Calculated properties

KBBF (KBe2BO3F2) (space group R32)
functional: HSE06@PBE
computed minimum direct band gap: 7.780 eV
measured: optical gap 8.43 eV (UV absorption edge)

orthorhombic Ca4Bi2PN (space group Amm2)
functional: LDA+SOC
density of states within about 0.2 eV of the Fermi energy: 0.259 states/eV per atom

trigonal PbSiCl6 (space group P312), +0.75% shear strain between [11-20] and [0001]
functional: PBEsol+D3
energy relative to the unstrained structure: 0.007 meV per atom
shear stress τ: 0.010 GPa

CaHg5 (space group P6/mmm)
functional: RPBE
density of states within about 0.2 eV of the Fermi energy: 0.369 states/eV per atom

Ru2Co4NiPt (space group P2/m)
functional: LDA
density of states within about 0.2 eV of the Fermi energy: 1.604 states/eV per atom
near-EF spin polarization: -12.11 %
largest local magnetic moment (spin contribution): 1.513 μB

orthorhombic YZnIn (space group Imma)
functional: r2SCAN
density of states within about 0.2 eV of the Fermi energy: 0.708 states/eV per atom

GdGa3O6 (space group Cm), on the lattice of InGa3O6
functional: MACE-MPA-0 (machine-learned potential)
remark: without LO-TO splitting
highest Γ-point phonon frequency: 778 cm^-1

ReTe2, sheet
functional: PBEsol
lowest ω_opt(Γ) (< 0 if imaginary): 125.4 cm^-1